First-principles data

As measured, Pt5Se4 (P21/c) has a volume of 18.35 Å³/atom (diffraction). With PBEsol, we obtain for luberoite (Pt5Se4) a volume of 18.4 Å³ per atom. With PBEsol, we obtain for Rb4GaI5(100) (I4) (5.6-Å-thick slab) an electron affinity of 2.28 eV. Calculations on a two-dimensional structure of MnGeS4 (C2/m) (2L) with r2SCAN yield a net moment of 0.49 μB per atom. Calculations on O_C (site 1 of 2) in GeSi11C2 (R3m) (1-in-6 replacement) with r2SCAN yield a lattice constant a of 3.744 Å, a lattice constant c of 62.33 Å, a mean distance from the doped site to its nearest neighbour of 1.656 Å and a change in volume per atom of 3.380 %. With r2SCAN, we obtain for Pd_Pt (site 2 of 3) in MoPt5Cu4 (P4/mmm) (doped with 10% palladium) a density of states within about 0.4 eV of the Fermi level of 0.818 states/eV per atom. With PBEsol, we obtain for TiVO4 (Pmma) an energy of formation of -2.75 eV per atom. Calculations on neutral V_S (next to 3 Pt) in IrPt2S6 (C2/m) (27-site supercell) with r2SCAN+D3(BJ)-ATM yield a density of states within about 0.4 eV of the Fermi level of 0.387 states/eV per atom. Calculations on neutral Ge_Ir in IrGeP (Pmn2_1) (24-atom host supercell, chemical potentials taken from the elemental phases) with HSE06 (remark: doubtful: it includes the strain energy of another functional's geometry) yield a defect formation energy of 4.32 eV. With r2SCAN, we obtain for Cd_Sc in pyrochlore Sc2Si2O7 (Fd-3m) (1-in-8 replacement) a substitution energy of 8.37 eV. With HISS, we obtain for KPuCO5 (P63/mmc) a calculated widest gap near the Fermi level of 6.076 eV, a calculated gap between filled and empty levels of 6.076 eV and a largest spin moment on one atom of 2.439 μB. With r2SCAN, we obtain for Sc9NbGe6 (P-31m) (far pair) an interaction energy of the pair (negative for attraction) of -0.318 eV. Calculations on Co4ZnGa3(11-20) (R-3m) (4.0-Å-thick slab) with HISS (remark: doubtful: the cells may be in different spin or electronic states, so their differences needn't come from the stated change) yield a net moment of 0.94 μB per atom. With rev-vdW-DF2, we obtain for W3S4TeSe (Imm2) (remark: doubtful: the gap is so narrow that the bands may be inverted) a hole mass (harmonic mean over directions) of 0.965 m_e. With r2SCAN, we obtain for neutral Bi_Mn in MnBiS2Cl (Pnma) (40-atom host supercell, chemical potentials taken from the elemental phases) (remark: not the ground state) a defect formation energy of 2.92 eV. Calculations on Zr_Nb (next to 12 Co, 1 Nb and 3 W) in TaNb2WCo8 (P3m1) (1-in-6 replacement) with BEEF-vdW yield a density of states within about 0.4 eV of the Fermi level of 1.506 states/eV per atom. With OFR2, we obtain for SnGeTe2(100) (Fdd2) (19.4-Å-thick slab) a calculated smallest direct gap of 0.324 eV. Calculations on BaMgAuGa2 (Imm2) with r2SCAN yield a volume of 23.6 Å³ per atom. With DD-RSH-CAM, we obtain for MgZn7O8 (Cm) a calculated widest gap near the Fermi level of 4.064 eV and a calculated gap between filled and empty levels of 4.064 eV. With PBEsol+DMFT, we obtain for Bi_Si (site 3 of 3) in Fe11Si5 (Pm-3m) (doped with 10% bismuth) a largest lasting moment of a d shell in the paramagnet of 2.375 μB and a largest instantaneous moment of a d shell of 2.621 μB. With MACE-MPA-0 (machine-learned potential), we obtain for Ca2PtO4 (Pbam) a volume of 12.9 Å³ per atom. Calculations on Na2LaSbTe4 (P2/m) with PBEsol yield a bulk modulus of 30 GPa. With HSE06, we obtain for BeZnS2 (Pmn21) a calculated band gap of 3.89 eV. Calculations on Pd substituting for Ni (site 1 of 2) in Ni3V2O8 (Cmce) (1 in 6) with r2SCAN (remark: doubtful: the run may have ended in a false, metastable or unconverged electronic or spin state) yield a net spin moment of the cell of 10 μB. Calculations on Zr6Ti10PN15 (C222) with r2SCAN yield a density of states within about 0.4 eV of the Fermi level of 0.419 states/eV per atom.